DFT results

Q: What does DFT-PBEsol give for TiBiO3 (space group R3m)?
A: The energy of formation is -2.1 eV per atom.

Q: What does PET-OMAD-S (machine-learned potential) give for BiNb3 (space group Pm-3n)?
A: The volume is 19 Å³ per atom.

Task: estimate the DFT-PBE result for AlV3 (space group Pm-3n) (keeping the V3Ga lattice).
Answer: spin polarisation near the Fermi level -0.59 % and largest spin moment on one atom 0.271 μB

Q: What does CHGNet 0.3.0 (machine-learned potential) give for Pr2ZnO4 (space group I4/mmm)?
A: The bulk modulus is 121 GPa.

Q: What does GLLB-SC give for ordered Hf0.75Zr0.25O2 (space group P-42m) (-3% [001] uniaxial strain) (remark: doubtful)?
A: The hole mass (harmonic mean over directions) is 2.008 m_e.

Task: estimate the DFT-PBEsol result for ordered W0.5Mo0.5N (space group P-3m1) (+3% [1-100] uniaxial strain).
Answer: volume 10 Å³ per atom

Task: estimate the MACE-MPA-0+D3(BJ) (machine-learned potential) result for SrCaZr2O6 (space group P4/mmm).
Answer: energy of formation -3.4 eV per atom

Q: What does PET-OMat-S (machine-learned potential) give for Fe2OS (space group R3m) (remark: doubtful: it relaxed to a cell whose proportions differ from the given one's by over 8%)?
A: The lowest optical phonon at the zone centre (negative if imaginary) is -164.9 cm⁻¹.

Q: What does DFT-PBE give for Mg3Cu5O8 (space group Pm)?
A: The energy of formation is -1.2 eV per atom.

Task: estimate the PBEsol+D3(BJ) result for bismuth(III) sulfide (Bi2S3) (space group R-3m).
Answer: calculated smallest direct gap 0.260 eV
Experimentally, Bi2S3 (Pnma) has a smallest direct gap of 1.7 eV (electrodeposited film).

Task: estimate the DFT-PBEsol result for MnGaSr2O5F (space group Pmmm) (remark: not the ground state).
Answer: lattice constant a 3.796 Å, lattice constant b 3.890 Å, lattice constant c 7.668 Å, density 5.849 g/cm³, mean distance to the nearest neighbour 2.046 Å and shortest distance from Sr to its first shell of neighbours 2.624 Å

Q: What does DFT-PBEsol give for B2 SiCo?
A: The volume is 10 Å³ per atom.

Task: estimate the MACE-MPA-0 (machine-learned potential) result for ordered Mg0.4Zn0.6O (space group Imm2).
Answer: shear modulus (Hill average) 44.55 GPa, Young's modulus (Hill average) 119.5 GPa, Poisson's ratio (Hill average) 0.341, longitudinal speed of sound in a polycrystal 6.494 km/s, transverse speed of sound in a polycrystal 3.191 km/s and elastic Debye temperature 461.9 K

Q: What does RPBE give for CdBaPF (space group P4/nmm)?
A: The energy of formation is -1.8 eV per atom.

Q: What does DFT (LDA) give for AgIn4 (space group I4/mmm) (on the lattice of CuIn4)?
A: The density of states within about 0.2 eV of the Fermi level is 0.409 states/eV per atom.

Q: What does LDA+SOC give for 2H-WSe2 (space group P63/mmc)?
A: The volume is 20 Å³ per atom.
When it is measured, the volume is 20.26 Å³/atom (diffraction).

Task: estimate the DFT-PBEsol result for GaZnPS (space group R3m) (ε_biax = -1% in the (0001) plane).
Answer: static permittivity 11

Task: estimate the DFT-PBEsol result for lutetium pyrosilicate (Lu2Si2O7) (space group C2/m) (+2.4% [100] uniaxial strain) (remark: without LO-TO splitting).
Answer: top optical phonon 1048 cm⁻¹

Task: estimate the WC result for CoMn (space group P4/mmm) (ε_biax = -3% in the (110) plane) (remark: doubtful: it includes the strain energy of another functional's geometry).
Answer: energy relative to the unstrained cell 32.73 meV/atom

Task: estimate the DFT-PBEsol result for half-Heusler PtTiGe (space group F-43m) (ε_biax = +1.6% in the (001) plane).
Answer: hole mass (harmonic mean over directions) 0.636 m_e, energy relative to the unstrained cell 5.013 meV/atom and mean in-plane stress, positive in tension 3.001 GPa

Q: What does DFT-PBE give for CdHg3STe3 (space group Pmm2) (+2.25% uniaxial strain along [100])?
A: The lowest optical phonon at the zone centre (negative if imaginary) is 14.10 cm⁻¹.

Q: What does GLLB-SC give for Bi2Sr2O4BrCl (space group Amm2) (ε_biax = -2.25% in the (001) plane)?
A: The calculated band gap is 5.6 eV.

Task: estimate the CHGNet 0.3.0 (machine-learned potential) result for Ni4Pd8PtCo3 (space group R3m) (external pressure of 4 GPa).
Answer: volume 13 Å³ per atom

Task: estimate the LDA (VWN) result for PtZrS4 (space group P2/m) (+3% [001] uniaxial strain).
Answer: calculated smallest direct gap 0.707 eV